DFT results

GGA-PBEsol predicts that ZnSe (zinc monoselenide) has a lattice constant a of 5.638 Å, a D_calc of 5.350 g/cm³, an average distance from each atom to its closest neighbor of 2.441 Å and an average distance between Zn and its 4 nearest neighbours of 2.441 Å. When it is measured, a = 5.668 Å (cubic, 300 K) and the density is 5.262 g/cm³ (zincblende).
GGA-PBEsol gives AlB2N3 (I-4m2) (under biaxial strain of -1.6% in the (001) plane) a lattice constant a of 2.664 Å, a c-axis length of 12.03 Å, a D_calc of 3.527 g/cm³, an average distance from each atom to its closest neighbor of 1.632 Å, a min. B–1NN distance of 1.592 Å and a longest B–neighbour distance in the first coordination sphere of 1.603 Å.
r²SCAN gives hcp elemental lead (P6_3/mmc) a lattice constant a of 3.483 Å, a c-axis length of 5.922 Å, a D_calc of 11.06 g/cm³ and an average distance from each atom to its closest neighbor of 3.483 Å. When Pb (P63/mmc) is measured, a = 3.48, c = 5.59 Å (diffraction). When Pb (fc cubic, Fm-3m) is measured, the density is 11.3 g/cm³ (293 K).
GGA-PBEsol predicts that Al2InScN4 (R3m) has a lattice constant a of 3.056 Å, a c-axis length of 29.96 Å, a D_calc of 5.547 g/cm³ and an average distance from each atom to its closest neighbor of 2.132 Å.
GGA-PBEsol predicts that Mg2SrN2 (P-3m1) (ε_[11-20] = +0.8%, uniaxial) has a lattice constant a of 3.609 Å, a c-axis length of 6.315 Å, a D_calc of 3.810 g/cm³, an average distance from each atom to its closest neighbor of 2.270 Å, a min. Mg–1NN distance of 2.158 Å and a longest Mg–neighbour distance in the first coordination sphere of 2.232 Å. When unstrained Mg2SrN2 (P-3m1) is measured, a = 3.622, c = 6.359 Å.
r²SCAN predicts that ordered Si0.5Ge0.5 (P-3m1) has a lattice constant a of 3.907 Å, a c-axis length of 6.460 Å, a D_calc of 3.917 g/cm³ and an average distance from each atom to its closest neighbor of 2.396 Å.
GGA-PBEsol gives cubic SrF2 (Fm-3m) a lattice constant a of 5.757 Å, a D_calc of 4.372 g/cm³, an average distance from each atom to its closest neighbor of 2.493 Å, a min. F–1NN distance of 2.493 Å and a longest F–neighbour distance in the first coordination sphere of 2.493 Å. Measurements on SrF2 (Fm-3m) find a = 5.8 Å (300 K) and a density of 4.24 g/cm³ (theoretical full density).
GGA-PBEsol gives wurtzite ZnO (P63mc) (-1.6% biaxial strain in the (0001) plane) a lattice constant a of 3.180 Å, a c-axis length of 5.300 Å, a D_calc of 5.824 g/cm³, an average distance from each atom to its closest neighbor of 1.960 Å, a min. O–1NN distance of 1.960 Å and a longest O–neighbour distance in the first coordination sphere of 1.964 Å. When unstrained ZnO (wurtzite, P63mc) is measured, a = 3.25, c = 5.206 Å (powder, biosynthesised at pH 12, crystallite size about 15 nm, X-ray diffraction) and the density is 5.7 g/cm³ (300 K).